Formula; Space group; Functional; Calculated band gap [eV]; observed
BiGePd5; P4/mmm; r²SCAN; 0.00; -
AgCuIn2S4; I-4; HSE06; 1.25; -
CsCl-type CsF; -; HSE06; 7.99; CsF (Fm-3m): band gap = 10.0 eV
CdSe5Zn4; I-4; DD-r²SCANH with spin-orbit coupling; 2.48; Cd0.2Zn0.8Se (alloy, zincblende, F-43m): band gap = 2.37 eV (film, 300 K, spectroscopic ellipsometry)